First-principles data

Sc4Nb6Ge5As (space group Amm2), far pair by r²SCAN → N(E) within ~0.4 eV of E_F 0.499 states/eV per atom, pair binding energy (negative = bound) 0.000 eV
ferrous fluoride (space group C2/m, no. 12) by HSE (remark: not the ground state) → maximum atom-resolved spin moment 3.614 μ_B; vs observed: FeF2 (rutile, P42/mnm): ordered moment 3.93 μB (single crystal, for Fe, high-energy nonresonant magnetic x-ray diffraction)
Sc2LiAgHf2Se8 (space group Imm2, no. 44) by vdW-DF-cx (remark: doubtful: it includes the strain energy of another functional's geometry) → enthalpy of mixing ΔH_mix from the Imma end members ScLiHfSe4 and ScAgHfSe4 0.647 meV/atom
GaAlP2 (space group P3m1, no. 156), substitutional indium on the aluminum site (In_{Al}) (site 3 of 4), 1 in 16 by r²SCAN → a-axis lattice constant 3.864 Å, lattice constant c 25.44 Å, ⟨d⟩ from the doped site to its 4 NNs 2.501 Å, change in average atomic volume 0.697 %
Mg2CdHgTe4 (space group P3m1, no. 156), substitutional bismuth on the mercury site (Bi_{Hg}), 1 in 4 by TASK (remark: doubtful: the moment doesn't fit the electron count, so bands are partly filled on this k-mesh) → net magnetic moment of the simulation cell (spin only) 0.854 μ_B, maximum atom-resolved spin moment 0.371 μ_B
RuRh2Co2 (space group P3m1, no. 156) by GGA-PBEsol → a-axis lattice constant 2.634 Å, lattice constant c 20.64 Å
AlIn14Ga9Se24 (space group P31m, no. 157) by PBEsol+D3 → theoretical widest DOS gap near the Fermi level E_F 0.463 eV, theoretical energy of the lowest unoccupied state relative to the highest occupied state 0.463 eV
Sc2Rh4Pt2B (space group I4/mmm, no. 139), substitutional chlorine on the boron site (Cl_{B}), 1 in 4 by r²SCAN → N(E) within ~0.4 eV of E_F 0.596 states/eV per atom
BeHg2Te3 (space group P3m1, no. 156) by PET-OMat-S (machine-learned potential) → enthalpy of formation -0.1 eV per atom
Sr2FeNiO6 (space group Fm-3m), Mn substituting for Fe, 1 in 4 by GGA-PBEsol → N(E) within ~0.4 eV of E_F 0.598 states/eV per atom, maximum atom-resolved spin moment 2.484 μ_B
BiNbO4 (space group I41/a), (001) surface, 8.4 Å film by GGA-PBEsol → CBM depth below vacuum 4.3 eV
MgYAu2 (space group P4/mmm, no. 123) by r²SCAN → C33 132.1 GPa, C44 36.12 GPa, Poisson's ratio from the Hill-averaged bulk and shear moduli 0.330, polycrystalline P-wave velocity 3.563 km s⁻¹, S-wave velocity of the polycrystalline material 1.796 km s⁻¹, Debye temperature Θ_D from the average sound velocity 219.4 K
cubic Mn2FeGa, (110) slab, 6.0 Å film by r²SCAN → theoretical band gap 0.0 eV
Sc6OsTe2 (space group P-62m, no. 189), substitutional iodine on the tellurium site (I_{Te}), 1 in 6 by r²SCAN → a-axis lattice constant 7.734 Å, lattice constant c 3.874 Å, ⟨d⟩ from the doped site to its 9 NNs 3.094 Å, change in average atomic volume 0.333 %
GaAl4As4Sb (space group I-4m2, no. 119) by PET-MAD-S 1.6+D3(BJ) (machine-learned potential) → VRH shear modulus G 37.12 GPa, VRH Young's modulus 93.54 GPa, C11 120.0 GPa, C12 25.99 GPa, C13 48.64 GPa, C33 98.14 GPa
Ta3VCr2Co2 (space group I4mm) by PBEsol+DMFT → max. long-lived d moment (PM state) 0.402 μ_B, maximum equal-time d-shell moment 1.885 μ_B, quasiparticle mass enhancement 1.406
Sr3BeN2O (space group P4/mmm), neutral Be vacancy, 28-atom cell by r²SCAN (remark: doubtful: the moment doesn't fit the electron count, so bands are partly filled on this k-mesh) → theoretical widest DOS gap near the Fermi level E_F 0.806 eV, theoretical energy of the lowest unoccupied state relative to the highest occupied state 0.000 eV
Sr4Cu4Si3Ge5 (space group Cm, no. 8) by HSE12s → N(E) within ~0.4 eV of E_F 0.267 states/eV per atom
1T-PtSe2 (space group P-3m1), Rh substituting for Pt, 1 in 9 by rev-vdW-DF2 → N(E) within ~0.4 eV of E_F 0.253 states/eV per atom
scheelite-type BaMoO4 (space group I41/a), (001) surface, 12.6 Å film by LDA → CBM depth below vacuum 2.9 eV
Sr2Cu3Se2O2 (space group I4/mmm, no. 139), neutral vacant strontium site (Va_{Sr}), 36-atom cell by r²SCAN → average outward relaxation of the first-neighbor shell around the defect 0.149 Å, largest displacement magnitude among host-lattice atoms 0.314 Å
ZnO (space group R3m), (11-20) surface, 6.4 Å film by LDA → theoretical smallest direct gap 1.658 eV; vs observed: bulk ZnO (P63mc): band gap 3.37 eV (300 K)
LaAlTa2O8 (space group Cm, no. 8) by EV93 → theoretical widest DOS gap near the Fermi level E_F 3.665 eV, theoretical energy of the lowest unoccupied state relative to the highest occupied state 3.665 eV
BiCrF6 (space group R-3, no. 148), neutral interstitial chromium (Cr_{i}), 32-atom cell by r²SCAN → net magnetic moment of the simulation cell (spin only) 18 μ_B, maximum atom-resolved spin moment 3.294 μ_B
magnesium cyanamide (space group R-3m, no. 166), (11-20) slab, 8.2 Å film by GGA-PBEsol → CBM depth below vacuum 1.8 eV
Ti5Mo5Ge3Si3 (space group Cm), Hf substituting for Ti (next to 2 Ge, 2 Mo, 3 Si and 4 Ti), 1 in 10 by N12 → N(E) within ~0.4 eV of E_F 0.609 states/eV per atom
Sc3AgAu2Al3 (space group P31c, no. 159) by HISS → atomic volume 18 A^3/atom
Ti6RuCu5 (space group P4mm), neutral Cu vacancy (site 3 of 5), 48-atom cell, from the pure elements by vdW-DF2 (remark: doubtful: it includes the strain energy of another functional's geometry) → E_f 0.6 eV
Ba2Ag2CoO2Se2 (space group I4/mmm, no. 139) by r²SCAN (remark: doubtful: it relaxed to a cell whose proportions differ from the given one's by over 8%) → magnetization M 0.3 μB per atom
HfV8Mo3 (space group P3m1, no. 156) by GGA-PBEsol → atomic volume 14 A^3/atom
EuGa2Al2 (space group I4/mmm), (100) surface, 8.4 Å film by GGA-PBEsol → spin polarization near the Fermi level 54.51 %, maximum atom-resolved spin moment 6.884 μ_B
In3Al2N3P2 (space group Cm, no. 8), (010) slab, 3.6 Å film by HSEsol → theoretical smallest direct gap 3.029 eV